DFT results

- SrSiH$_8$ [#119]: PBE cell volume per atom 10 Å³/atom
- Ru$_3$VTa$_2$ [#65]: PBE cell volume per atom 15 Å³/atom
- Cs3CrO4 [Pnma]: r2SCAN+U cell volume per atom 22 Å³/atom
- orthorhombic IrV: r2SCAN cell volume per atom 14 Å³/atom [experiment: volume = 13.67 Å³/atom (diffraction)]
- W$_2$YB$_2$ [#15]: PBE cell volume per atom 15 Å³/atom
- chromium borate (CrBO$_3$) [#62]: r2SCAN+U cell volume per atom 9 Å³/atom [experiment: CrBO3 (R-3c): volume = 8.59 Å³/atom (diffraction)]
- Ag$_3$TeBr [#155]: r2SCAN+rVV10 cell volume per atom 27 Å³/atom
- CuBiF$_6$ [#1]: r2SCAN cell volume per atom 12 Å³/atom
- double perovskite ReCrCa$_2$O$_6$: r2SCAN+U cell volume per atom 11 Å³/atom
- KAg3S2 [P-3m1]: r2SCAN cell volume per atom 27 Å³/atom
- Zn$_4$NaAs$_3$ [#166]: r2SCAN cell volume per atom 20 Å³/atom [experiment: volume = 20.61 Å³/atom (200 K, diffraction)]
- Hf$_2$NF$_2$ [#164]: r2SCAN+rVV10 cell volume per atom 12 Å³/atom
- FeMgB$_4$ [#55]: r2SCAN cell volume per atom 8 Å³/atom
- Pd$_6$ScCaGe [#166], spin polarisation off: r2SCAN cell volume per atom 17 Å³/atom
- MoSCl [#11]: r2SCAN+rVV10 cell volume per atom 20 Å³/atom
- HfTl$_2$I$_6$ [#225]: HSEsol cell volume per atom 39 Å³/atom